DFT results

MACE-MPA-0 (machine-learned potential) predicts that Zn4SSe2Te [Pmm2] has a polycrystalline shear modulus in the Voigt-Reuss-Hill approximation of 23.36 GPa and a VRH-averaged elastic modulus E of 61.17 GPa. SevenNet-0 (machine-learned potential) gives YLuO3 [R32] a polycrystalline shear modulus in the Voigt-Reuss-Hill approximation of 63.77 GPa, a VRH-averaged elastic modulus E of 167.3 GPa, a single-crystal elastic constant C11 of 258.4 GPa, a single-crystal elastic constant C12 of 132.7 GPa, a single-crystal elastic constant C13 of 99.93 GPa and a single-crystal elastic constant C33 of 181.8 GPa. SevenNet-0 (machine-learned potential) predicts that cubic Gd3ZnC [Pm-3m] has a polycrystalline shear modulus in the Voigt-Reuss-Hill approximation of 33.91 GPa, a VRH-averaged elastic modulus E of 88.48 GPa, a single-crystal elastic constant C11 of 150.9 GPa, a single-crystal elastic constant C12 of 37.82 GPa, a single-crystal elastic constant C44 of 23.77 GPa and an isotropic Poisson ratio (VRH) of 0.305. SevenNet-l3i5 (machine-learned potential) gives cubic NbMnCoGa [F-43m] a polycrystalline shear modulus in the Voigt-Reuss-Hill approximation of 17.60 GPa, a VRH-averaged elastic modulus E of 50.61 GPa, a single-crystal elastic constant C11 of 146.5 GPa, a single-crystal elastic constant C12 of 130.7 GPa, a single-crystal elastic constant C44 of 29.84 GPa and an isotropic Poisson ratio (VRH) of 0.438. DFT (PBEsol) gives hexagonal diamond silicon a polycrystalline shear modulus in the Voigt-Reuss-Hill approximation of 60.29 GPa, a VRH-averaged elastic modulus E of 148.9 GPa, a single-crystal elastic constant C11 of 184.8 GPa, a single-crystal elastic constant C12 of 54.02 GPa and a single-crystal elastic constant C13 of 38.96 GPa. In experiments on Si (Fd-3m), the shear modulus is 66.5 GPa and the Young's modulus is 161 GPa (polycrystal). SevenNet-0 (machine-learned potential) predicts that tetragonal In4GaAs2Bi3 [I-4m2] has a polycrystalline shear modulus in the Voigt-Reuss-Hill approximation of 11.20 GPa, a VRH-averaged elastic modulus E of 30.49 GPa, a single-crystal elastic constant C11 of 44.18 GPa, a single-crystal elastic constant C12 of 28.22 GPa, a single-crystal elastic constant C13 of 33.70 GPa and a single-crystal elastic constant C33 of 55.12 GPa. DFT (PBE) gives rhombohedral Li2TaNbO6 [R-3] a polycrystalline shear modulus in the Voigt-Reuss-Hill approximation of 98.52 GPa, a VRH-averaged elastic modulus E of 240.4 GPa, a single-crystal elastic constant C11 of 264.5 GPa, a single-crystal elastic constant C12 of 50.40 GPa and a single-crystal elastic constant C13 of 97.87 GPa. SevenNet-l3i5 (machine-learned potential) gives tetragonal RuCoNiSi6 [I4mm] a polycrystalline shear modulus in the Voigt-Reuss-Hill approximation of 31.58 GPa, a VRH-averaged elastic modulus E of 89.28 GPa, a single-crystal elastic constant C11 of 203.1 GPa, a single-crystal elastic constant C12 of 141.2 GPa, a single-crystal elastic constant C13 of 168.5 GPa and a single-crystal elastic constant C33 of 195.3 GPa. PET-OMat-S (machine-learned potential) gives tetragonal WRu [P4/mmm] a polycrystalline shear modulus in the Voigt-Reuss-Hill approximation of 124.4 GPa, a VRH-averaged elastic modulus E of 326.7 GPa, a single-crystal elastic constant C11 of 494.3 GPa, a single-crystal elastic constant C12 of 134.7 GPa, a single-crystal elastic constant C13 of 234.3 GPa and a single-crystal elastic constant C33 of 422.8 GPa. MACE-MPA-0+D3(BJ) (machine-learned potential) gives monoclinic HfZr3O8 [Cm] a polycrystalline shear modulus in the Voigt-Reuss-Hill approximation of 45.80 GPa, a VRH-averaged elastic modulus E of 125.2 GPa, an isotropic Poisson ratio (VRH) of 0.367, a speed of sound (longitudinal, polycrystalline) of 6.391 km/s, a transverse acoustic velocity v_T in polycrystalline form of 2.930 km/s and an elastic-constant Debye temperature T_D of 398.2 K. SevenNet-l3i5 (machine-learned potential) gives tetragonal LaScIn6 [P4/mmm] a polycrystalline shear modulus in the Voigt-Reuss-Hill approximation of 13.35 GPa, a VRH-averaged elastic modulus E of 36.92 GPa, a single-crystal elastic constant C11 of 66.12 GPa, a single-crystal elastic constant C12 of 46.31 GPa, a single-crystal elastic constant C13 of 44.55 GPa and a single-crystal elastic constant C33 of 68.05 GPa. PET-OMat-S (machine-learned potential) gives trigonal Co5Ag6Al [P3m1] a polycrystalline shear modulus in the Voigt-Reuss-Hill approximation of 34.74 GPa, a VRH-averaged elastic modulus E of 94.72 GPa, a single-crystal elastic constant C11 of 174.2 GPa, a single-crystal elastic constant C12 of 104.1 GPa, a single-crystal elastic constant C13 of 76.20 GPa and a single-crystal elastic constant C33 of 178.6 GPa. MACE-MPA-0 (machine-learned potential) predicts that tetragonal NbAs (niobium arsenide) [I41md] has a polycrystalline shear modulus in the Voigt-Reuss-Hill approximation of 96.13 GPa, a VRH-averaged elastic modulus E of 244.1 GPa, a single-crystal elastic constant C11 of 323.8 GPa, a single-crystal elastic constant C12 of 144.9 GPa, a single-crystal elastic constant C13 of 115.6 GPa and a single-crystal elastic constant C33 of 225.5 GPa. PET-MAD-S 1.6 (machine-learned potential) gives orthorhombic Ga3AlP3Sb [Pmm2] a polycrystalline shear modulus in the Voigt-Reuss-Hill approximation of 42.96 GPa, a VRH-averaged elastic modulus E of 107.0 GPa, an isotropic Poisson ratio (VRH) of 0.246, a Vickers hardness predicted by an empirical model of 6.487 GPa, a speed of sound (longitudinal, polycrystalline) of 5.507 km/s and a transverse acoustic velocity v_T in polycrystalline form of 3.197 km/s. SevenNet-0 (machine-learned potential) gives tetragonal HfWO4 [P4/mmm] a polycrystalline shear modulus in the Voigt-Reuss-Hill approximation of 75.45 GPa, a VRH-averaged elastic modulus E of 201.1 GPa, an isotropic Poisson ratio (VRH) of 0.333, a speed of sound (longitudinal, polycrystalline) of 5.277 km/s, a transverse acoustic velocity v_T in polycrystalline form of 2.642 km/s and an elastic-constant Debye temperature T_D of 397.8 K. DFT-LDA gives trigonal Cd3ZnS3Se [P3m1] a polycrystalline shear modulus in the Voigt-Reuss-Hill approximation of 18.89 GPa, a VRH-averaged elastic modulus E of 51.79 GPa, a single-crystal elastic constant C11 of 91.73 GPa, a single-crystal elastic constant C12 of 55.69 GPa and a single-crystal elastic constant C13 of 49.24 GPa. SevenNet-0+D3(BJ) (machine-learned potential) predicts that monoclinic In2GeSiO7 [Cm] has a polycrystalline shear modulus in the Voigt-Reuss-Hill approximation of 47.91 GPa, a VRH-averaged elastic modulus E of 128.3 GPa, an isotropic Poisson ratio (VRH) of 0.339, a speed of sound (longitudinal, polycrystalline) of 6.117 km/s, a transverse acoustic velocity v_T in polycrystalline form of 3.018 km/s and an elastic-constant Debye temperature T_D of 432.4 K. PET-OMAD-S (machine-learned potential) gives trigonal PbGe7 [P3m1] a polycrystalline shear modulus in the Voigt-Reuss-Hill approximation of 27.18 GPa, a VRH-averaged elastic modulus E of 69.92 GPa, a single-crystal elastic constant C11 of 92.42 GPa, a single-crystal elastic constant C12 of 36.00 GPa, a single-crystal elastic constant C13 of 31.28 GPa and a single-crystal elastic constant C33 of 109.3 GPa. SevenNet-0 (machine-learned potential) predicts that trigonal Fe8CuNi3 [P-3m1] has a polycrystalline shear modulus in the Voigt-Reuss-Hill approximation of 24.00 GPa, a VRH-averaged elastic modulus E of 65.80 GPa, a single-crystal elastic constant C11 of 176.2 GPa, a single-crystal elastic constant C12 of 64.49 GPa, a single-crystal elastic constant C13 of 34.29 GPa and a single-crystal elastic constant C33 of 153.6 GPa. SevenNet-l3i5 (machine-learned potential) predicts that hexagonal In2GaAlO6 [P-6m2] has a polycrystalline shear modulus in the Voigt-Reuss-Hill approximation of 76.44 GPa, a VRH-averaged elastic modulus E of 199.6 GPa, a single-crystal elastic constant C11 of 259.5 GPa, a single-crystal elastic constant C12 of 137.0 GPa, a single-crystal elastic constant C13 of 119.3 GPa and a single-crystal elastic constant C33 of 268.1 GPa. DFT (PBE) predicts that wurtzite zinc sulfide has a polycrystalline shear modulus in the Voigt-Reuss-Hill approximation of 32.49 GPa, a VRH-averaged elastic modulus E of 84.31 GPa, a single-crystal elastic constant C11 of 114.5 GPa, a single-crystal elastic constant C12 of 51.09 GPa and a single-crystal elastic constant C13 of 39.20 GPa. Experiment gives ZnS (P63mc) a shear modulus of 33.3 GPa (single crystal), a Young's modulus of 87.3 GPa (single crystal), a C11 of 124 GPa (single crystal, ultrasonic), a C12 of 66.3 GPa and a C13 of 50.9 GPa. MACE-MPA-0 (machine-learned potential) predicts that rhombohedral ZnHgSeTe [R3m] has a polycrystalline shear modulus in the Voigt-Reuss-Hill approximation of 15.51 GPa, a VRH-averaged elastic modulus E of 41.29 GPa, a single-crystal elastic constant C11 of 63.58 GPa, a single-crystal elastic constant C12 of 29.87 GPa, a single-crystal elastic constant C13 of 25.30 GPa and a single-crystal elastic constant C33 of 79.77 GPa. PET-OMat-S (machine-learned potential) gives orthorhombic Fe3PtPdNi [Pmm2] a polycrystalline shear modulus in the Voigt-Reuss-Hill approximation of 77.88 GPa, a VRH-averaged elastic modulus E of 184.2 GPa, an isotropic Poisson ratio (VRH) of 0.183, a speed of sound (longitudinal, polycrystalline) of 4.232 km/s, a transverse acoustic velocity v_T in polycrystalline form of 2.637 km/s and an elastic-constant Debye temperature T_D of 367.6 K. MACE-MPA-0 (machine-learned potential) gives cubic NiSi2 (nickel disilicide) [Fm-3m] a polycrystalline shear modulus in the Voigt-Reuss-Hill approximation of 49.87 GPa, a VRH-averaged elastic modulus E of 135.8 GPa, a single-crystal elastic constant C11 of 219.6 GPa, a single-crystal elastic constant C12 of 135.8 GPa, a single-crystal elastic constant C44 of 56.00 GPa and an isotropic Poisson ratio (VRH) of 0.362.